First-principles data

At the PBE+U level, AgCr$_{2}$F$_{9}$Pb (space group C2/c, no. 15) shows a magnetic moment of 0.00 Bohr magnetons per atom.

According to PBE, BrMoO (space group F-43m, no. 216) (remark: not the ground state) has a magnetic moment of 0.99 Bohr magnetons per atom.

At the PBE level, MnTc$_{3}$Ti$_{2}$ (space group Cmcm, no. 63) shows a magnetic moment of 0.00 Bohr magnetons per atom.

At the vdW-DF level, CoMo$_{4}$Ni$_{2}$Pt (space group P4/mmm, no. 123) shows a magnetic moment of 0.11 Bohr magnetons per atom.

According to PBE+U, Ca$_{2}$InMnO$_{5}$ (space group Ima2, no. 46) has a magnetic moment of 0.44 Bohr magnetons per atom.

At the r2SCAN level, Al$_{2}$Ni$_{3}$O$_{8}$Ti (space group Pmc2$_{1}$, no. 26) shows a magnetic moment of 0.43 Bohr magnetons per atom.

At the SCAN level, AgMnPbPt (space group P-43m, no. 215) shows a magnetic moment of 1.13 Bohr magnetons per atom.

At the PBE level, Cu$_{3}$NiRu$_{2}$ (space group P-3m1, no. 164) shows a magnetic moment of 0.12 Bohr magnetons per atom.

According to r2SCAN, Mn$_{3}$O$_{4}$Tl (space group Fm-3m, no. 225) has a magnetic moment of 1.50 Bohr magnetons per atom.

At the r2SCAN level, CuIn2SnO6 (space group P-6m2) shows a magnetic moment of 0.12 Bohr magnetons per atom.

According to LDA, Mn$_{4}$Ti$_{2}$VW (space group R-3m, no. 166) has a magnetic moment of 0.00 Bohr magnetons per atom.

According to PBE, O$_{6}$RuSr$_{2}$Ti (space group P4/mmm, no. 123) (+1.6% biaxial strain in the (001) plane, other dimensions held) (remark: doubtful) has a magnetic moment of 0.07 Bohr magnetons per atom.

At the r2SCAN level, CoK$_{3}$O$_{4}$Pd (space group Cmcm, no. 63) shows a magnetic moment of 0.00 Bohr magnetons per atom.

According to LDA, FeLiS$_{2}$ (space group P-3m1, no. 164) has a magnetic moment of 0.25 Bohr magnetons per atom.

At the TPSS level, tetragonal YErV<sub>2</sub>O<sub>8</sub> (space group I-4) shows a magnetic moment of 0.25 Bohr magnetons per atom.

At the PBE level, a sheet of BrClFe shows a magnetic moment of 1.33 Bohr magnetons per atom.

According to HSE06, AgCr$_{2}$CuS$_{8}$Ti$_{2}$ (space group Imm2, no. 44) has a magnetic moment of 0.43 Bohr magnetons per atom.

At the LDA level, FeRu (space group Pm-3m, no. 221) shows a magnetic moment of 1.39 Bohr magnetons per atom.

At the PBEsol level, CaCeCoO4 (space group Aem2) shows a magnetic moment of 0.13 Bohr magnetons per atom.

According to PBE, Sr2ZrRuO6 (space group I4/m) (at 4.5 GPa) has a magnetic moment of 0.20 Bohr magnetons per atom.

According to PBE+U, CsF$_{5}$NiRb$_{2}$ (space group P4/mbm, no. 127) has a magnetic moment of 0.22 Bohr magnetons per atom.

According to PBE+U, Co$_{2}$Cs$_{3}$F$_{9}$ (space group P6$_{3}$/mmc, no. 194) has a magnetic moment of 0.57 Bohr magnetons per atom.

According to PBE, FeNi$_{2}$ (space group I4/mmm, no. 139) (on the lattice of PtNi2) has a magnetic moment of 1.34 Bohr magnetons per atom. In experiments on unstrained FeNi2 (alloy, Fm-3m), the saturation moment per atom is 1.444 μB (2 K, SQUID).

At the r2SCAN level, CdMn$_{6}$O$_{8}$ (space group Fm-3m, no. 225) shows a magnetic moment of 1.73 Bohr magnetons per atom.

At the r2SCAN level, Ag$_{5}$CrF$_{8}$ (space group R-3m, no. 166) shows a magnetic moment of 0.21 Bohr magnetons per atom.

At the PBE level, HgMnTe$_{2}$ (space group P-4m2, no. 115) (+1.5% biaxial strain in the (001) plane) shows a magnetic moment of 0.00 Bohr magnetons per atom.

According to PBEsol, ordered Mn$_{2}$Ga$_{0.5}$Al$_{0.5}$B$_{2}$ (space group Cmmm, no. 65) has a magnetic moment of 0.15 Bohr magnetons per atom.

At the PBE level, AlPrSn (space group I4$_{1}$md, no. 109) (-1.5% biaxial strain in the (001) plane) shows a magnetic moment of 0.82 Bohr magnetons per atom.

According to PBEsol, beta-NiZn (space group Pm-3m) (on the lattice of NiMn) has a magnetic moment of 0.00 Bohr magnetons per atom.

According to r2SCAN, NbSe$_{8}$V$_{3}$ (space group C2/m, no. 12) has a magnetic moment of 0.35 Bohr magnetons per atom.

According to r2SCAN, VSe (space group Fm-3m) (remark: not the ground state) has a magnetic moment of 1.50 Bohr magnetons per atom.

At the PBEsol level, CrN$_{2}$Nb (space group R-3m, no. 166) (at 10 GPa) shows a magnetic moment of 0.44 Bohr magnetons per atom.